DFT results

D019 trititanium aluminide by PBEsol with the coupling to phonons -> linear specific heat coefficient 5.45 mJ/(mol K²)
lithium radium hydride (LiRaH3) [Pm-3m] by hybrid DFT (HSE06) -> theoretical lowest direct bandgap 4.18 eV
ruthenium silicide (Ru2Si) [Pnma] by DFT (r2SCAN) -> theoretical energy band gap 0.00 eV
thallium telluride (TlTe3) [Cmcm] by r2SCAN+rVV10, for the best-conducting or the mean polarisation -> lowest plasmon energy ħω_p (highest-conductivity or averaged polarization) 12.85 eV
lanthanum aluminum hydride (LaAlH6) [R-3m] by DFT (r2SCAN) -> mean atomic volume 9.7 Å3/atom
lithium metatitanate [Pmmn] by DFT (r2SCAN) -> net magnetization 0.00 μB per atom
K2CoCuH6 [I4/mmm] by DFT (r2SCAN) -> volumetric mass density 3.12 g/cm^3, signed distance to the hull of all other phases (positive above) 135 meV atom⁻¹, E_coh 2.52 eV atom⁻¹
barium strontium magnesium sulfide (BaSrMg2S4) [Cm] by r2SCAN+rVV10 -> mean atomic volume 24.8 Å3/atom
niobium indium carbide (Nb2In7C) [P-3m1] by DFT (PBEsol) -> formation energy from the elements -0.16 eV atom⁻¹
elpasolite K2LiScF6 [Fm-3m] by DFT (r2SCAN) -> volumetric mass density 3.03 g/cm^3, signed distance to the hull of all other phases (positive above) -19 meV atom⁻¹, E_coh 4.87 eV atom⁻¹
yttrium indium telluride (Y2InTe6) [I4/mmm] by vdW-DF-cx -> theoretical energy band gap 0.00 eV
potassium lutetium selenide (KLuSe2) [R-3m] by DFT (r2SCAN) -> volumetric mass density 5.54 g/cm^3, signed distance to the hull of all other phases (positive above) -166 meV atom⁻¹, E_coh 4.54 eV atom⁻¹
strontium chromium fluoride (SrCrF8) [P2/m] by r2SCAN+rVV10 -> formation energy from the elements -2.69 eV atom⁻¹
rubidium lutetium fluoride (RbLuF4) [Cmcm] by DFT (r2SCAN) -> theoretical energy band gap 6.22 eV
Hf4ON4 [I4/m], wavelength: 633, thickness: 10 by DFT (r2SCAN) -> a* (redness/greenness) -3, b* 50, chroma 50, α_sol (flat surface) 48 %, visible light transmittance of a film 10 nm thick 62 %, energy width of the hyperbolic regime 0.05 eV
lithium zinc silicide (Li3ZnSi) [R3m] by DFT (r2SCAN) -> volumetric mass density 2.72 g/cm^3, E_coh 2.43 eV atom⁻¹, N(E_F) 0.177 per eV per atom
BaSrBiTaO6 [Pc] by hybrid DFT (HSE06) -> net magnetization 0.00 μB per atom
zinc cyanamide [I-4m2] by rev-vdW-DF2 -> formation energy from the elements -0.10 eV atom⁻¹
barium protactinium phosphide (BaPaP2) [R-3m] by DFT (PBEsol) -> smallest principal plasma frequency 2.12 eV, ħω_p (largest principal component) 3.15 eV, root mean square Fermi velocity 2.50 10⁵ m/s, ρλ 21.4 10⁻¹⁶ Ω m², best-axis resistivity scaling figure of merit ρ_0 × λ 13.9 10⁻¹⁶ Ω m², resistivity–mean free path product along the least favorable axis 29.3 10⁻¹⁶ Ω m²
potassium palladium hydride (K2PdH2) [Fdd2] by DFT (r2SCAN) -> formation energy from the elements -0.28 eV atom⁻¹
cesium tin fluoride [R3m] by rev-vdW-DF2 -> volumetric mass density 4.60 g/cm^3, signed distance to the hull of all other phases (positive above) 32 meV atom⁻¹
cesium palladium carbide (Cs3PdC2) [P6322] by DFT (r2SCAN) -> theoretical energy band gap 0.00 eV
scandium pyrogermanate [I-42d] by DFT (r2SCAN) -> net magnetization 0.00 μB per atom
yttrium iridium hydride (Y2IrH2) [I4/mmm] by DFT (PBEsol) -> mean atomic volume 14.5 Å3/atom
TlAsTe2 [R-3m] by hybrid DFT (HSE06) -> theoretical energy band gap 0.43 eV; vs measured: TlAsTe2 (amorphous): optical gap 0.62 eV (300 K)
ZrCuSiAs-type LaZnAsO by hybrid DFT (HSE06) -> theoretical energy band gap 1.35 eV; vs measured: band gap 1.5 eV (tetragonal ZrCuSiAs-type, quoted from earlier work)
antiperovskite Na3HTe by DFT (r2SCAN) -> formation energy from the elements -0.80 eV atom⁻¹
LiNi2Be intermetallic [Fm-3m] by DFT (r2SCAN) -> volumetric mass density 5.93 g/cm^3, E_coh 3.81 eV atom⁻¹, N(E_F) 0.372 per eV per atom
lanthanum rhodium antimonide (LaRhSb) [Pnma] by DFT (PBEsol) -> mean linear thermal expansion coefficient at 300 K (full QHA, PBEsol) 13.0 ppm/°C, degree of compensation of positive thermal expansion by NTE modes at T = 300 K, calculated with PBEsol 0.0 %
uranyl metavanadate [C2/m] by r2SCAN+rVV10 -> mean atomic volume 12.8 Å3/atom; vs measured: UV2O8 (Pnma): volume 15.90 Å³/atom (diffraction)
Ce2ON2 [P-3m1], temperature: 300 by Boltzmann equation in r2SCAN -> orientationally averaged κ_lat at 300 K from r2SCAN 4.62 W/m-K, lattice contribution to the thermal conductivity along the least conducting axis at 300 K, calculated by solving the BTE with the r²SCAN functional 4.54 W/m-K, r2SCAN Boltzmann-transport lattice thermal conductivity anisotropy (highest/lowest direction) at 300 K 1.03, average frequency-normalised phonon broadening at 300 K at the r2SCAN level 3.7 %, fractional contribution of intermode tunnelling to κ_ph at T = 300 K from the phonon Boltzmann equation in r2SCAN 8 %
LiPt2Be intermetallic [P4/mmm] by phonons alone in r2SCAN, at 300 K -> electron λ_mfp (300 K, r2SCAN) 30.6 nm